Computed values

Compound; Symmetry; Case; Functional; Remark; Result; expt.
Ti5Al2CN2; R3m; -; r2SCAN; -; volume per atom 13 Å³ per atom; -
K2PbO3; P63/mcm; -; r2SCAN; -; volume per atom 16 Å³ per atom; volume 15.87 Å³/atom (diffraction)
Pd3Se8(12-32) slab; R-3; -; r2SCAN; -; surface energy γ 0.4 J m⁻²; -
MgInAlS4; P3m1; -; HSE06; -; calculated band gap 2.5 eV; -
Ga2GeS; I-42d; -; r2SCAN; -; volume per atom 22 Å³ per atom; -
Mg3Zr3N; Fd-3m; -; r2SCAN; -; "charge-current spin polarization P_j (majority spin positive) 5 %; min. plasma freq. over all directions 1.62 eV; largest plasma energy ħω_p along any direction 1.62 eV; bulk resistivity times mean free path, ρ_0λ 36.0 10⁻¹⁶ Ω m²; ρ × λ (best axis) 36.0 10⁻¹⁶ Ω m²; resistivity × electron MFP, worst axis 36.0 10⁻¹⁶ Ω m²"; -
YSc2Te4; C2/m; -; r2SCAN+rVV10, for the best-conducting or the mean polarisation; above a zero of ε1 at 0.67 eV that is too damped to count; lowest plasmon energy for the most conductive or the average polarisation 15.94 eV; -
Mg2SnGeN4; Pmn21; -; phonons at Γ and the response to a field (r2SCAN); -; "ε_s (AMSET input) 9.2; effective polar optical phonon energy 86 meV"; -
Ba2Zn2Sb2O(11-20) slab; P63/mmc; -; r2SCAN; -; surface energy γ 0.7 J m⁻²; -
Nb4N5; I4/m; -; r2SCAN+rVV10; -; formation enthalpy -1.3 eV/atom; -
BaRh2Ga3; Cmcm; -; r2SCAN with the coupling to phonons; -; Sommerfeld constant from r2SCAN with any spin-orbit coupling correction included 7.86 mJ/(mol K²); -
V2Si4O11; P-1; temperature: 300; Boltzmann equation in PET-OMat, on a structure that the potential relaxed and DFT didn't; without scattering by spins; "orientationally averaged κ_ph at T = 300 K from the BTE with MLIP force constants 1.86 W m-1 K-1; κ_L along the highest-κ_L direction (BTE, MLIP, 300 K) 2.25 W m-1 K-1; lowest directional lattice thermal conductivity at 300 K from the Boltzmann transport equation with a machine-learning interatomic potential 1.47 W m-1 K-1; highest-to-lowest directional ratio of lattice thermal conductivity κ_l at 300 K obtained by solving the BTE with a machine learning potential (MLP) 1.53; mean phonon thermal conductivity κ_ph at 300 K for isotopically pure material (Boltzmann transport, machine-learned force field) 1.86 W m-1 K-1; κ_L along a at 300 K (MLIP, BTE) 2.23 W m-1 K-1"; -
GeSi3; P-4m2; -; r2SCAN; -; "κ_L along a at 300 K (BTE, r2SCAN) 92.34 W m-1 K-1; lattice contribution to the thermal conductivity along b at 300 K (Boltzmann transport, r2SCAN meta-GGA) 92.34 W m-1 K-1; lattice thermal conductivity κ_L in the c direction at 300 K from the phonon BTE with the r2SCAN functional 70.31 W m-1 K-1; phonon mean free path at which the normalized cumulative κ_L reaches 0.5 (BTE with r2SCAN, T = 300 K) 1214.2 nm; average lattice thermal conductivity κ_L at 300 K without isotope scattering (Boltzmann transport equation, r2SCAN) 95.32 W m-1 K-1; four-phonon scattering fraction for heat-carrying modes at 300 K from the Boltzmann transport equation with r2SCAN 6.0 %"; Si0.75Ge0.25 (alloy, amorphous): thermal conductivity 0.76 W/(m K) (film, differential 3-omega), thermal conductivity 0.76 W/(m K) (298 K, sputtered film, out-of-plane)
BaCa2UN4; Fmm2; -; r2SCAN; -; bulk modulus K 86 GPa; -
BaAu3Cd2(3 1 1) slab; Cmcm; -; r2SCAN; -; workfunction 3.4 eV; -
Li3Pd4Sb; I4/mmm; -; r2SCAN+rVV10; -; "ρ 8.31 g/cm³; signed distance to the hull of all other phases (positive above) 8 meV/atom; cohesive energy per atom 3.70 eV/atom; DOS(E_F) 0.27 per eV per atom"; -
Ni4Ta2O9; P-3c1; -; r2SCAN+U; -; "ρ 7.73 g/cm³; signed distance to the hull of all other phases (positive above) 17 meV/atom"; -
Sc6SiSe5; C2/m; -; r2SCAN; -; bulk modulus K 83 GPa; -
Ag2InGaS4; I-4; temperature: 300, mass of: In, mass: 65.4; Boltzmann equation in the hybrid HSE06, with In's mass set to 65.4; -; "average lattice thermal conductivity at 300 K from the Boltzmann transport equation (HSE06, mass of one element changed) 1.32 W m-1 K-1; lattice thermal conductivity along the most conductive direction at 300 K from the Boltzmann transport equation (HSE06, atomic mass of one element changed) 1.35 W m-1 K-1; smallest principal value of the HSE06 BTE lattice thermal conductivity tensor at 300 K with the mass of one element artificially altered 1.27 W m-1 K-1; HSE06 BTE anisotropy factor of κ_lat (max/min over directions) at T = 300 K with the mass of one atomic species changed 1.06; isotopically pure κ_lat at 300 K (orientational average, phonon BTE, HSE06, mass substitution on one element) 1.33 W m-1 K-1; mean relative phonon linewidth at 300 K (BTE, HSE06, one element's mass changed) 3.68 %"; -
Sr5Al5Si; P-6m2; -; r2SCAN; -; minimum over directions of the phonon-limited resistivity ρ at 300 K (r2SCAN, with SOC correction if any) 63.36 μΩ cm; -
NiTa2O6; P42/mnm; -; HSE06, on the structure from r2SCAN+U; -; optical dielectric constant 4.81; -
Hf4ZrN4; I4/m; -; r2SCAN; -; "ρ 12.24 g/cm³; signed distance to the hull of all other phases (positive above) 46 meV/atom; cohesive energy per atom 7.31 eV/atom; DOS(E_F) 0.42 per eV per atom"; -
MgSb2O6; P-31m; -; HSE06; -; formation enthalpy -1.7 eV/atom; MgSb2O6 (P42/mnm): formation enthalpy -1733 kJ/mol (at 298 K, from the Gibbs energy and entropy)
Mn3Pt(0001) slab; P63/mmc; -; r2SCAN; -; workfunction 4.5 eV; -